Computed values

Calculations on ScHf2Sb (Cmcm) with DFT-r2SCAN yield a D_calc of 9.48 g/cm3, an energy above the convex hull of competing phases of -35 meV atom⁻¹, a cohesion energy of 5.45 eV/atom and an electronic DOS g(EF) of 0.75 per eV per atom.
Calculations on Sc20Ir11 (Amm2) (NM calculation) with DFT-r2SCAN yield an E_f of -0.8 eV/atom.
With DFT-r2SCAN, we obtain for the (1 2 -1) facet of Mg7CdZn16S24 (Pm) an E_surf of 0.5 J/m2.
Calculations on LuZnFeO4 (R3m) with r2SCAN+U yield a D_calc of 7.03 g/cm3 and an energy above the convex hull of competing phases of 32 meV atom⁻¹.
With DFT-HSE06, we obtain for PbTm2S4 (Pnma) (remark: 4f levels left out) a calculated energy band gap of 3.1 eV.
With r2SCAN+rVV10, we obtain for CaGe(PO4)2 (C2/c) a G-modulus of 65 GPa and a Young's modulus of elasticity of 159 GPa.
With a learned potential, we obtain for Cu2InBSe4 (I-4) (pair: B In) a lowest two-atom swap energy from a machine-learned potential (MLIP-relaxed cells, no DFT relaxation) of 0.56 eV and a machine-learned potential energy difference, lowest competing ordering minus the given structure, in cells relaxed by that potential and not by DFT (smallest cells, or any size if clearly below that structure) of -2 meV atom⁻¹.
With DFT-HSE06, we obtain for defect chalcopyrite mercury indium selenide a calculated smallest direct gap of 1.45 eV. Experimentally, it has a band gap of 1.58 eV (experimental column of Table 2).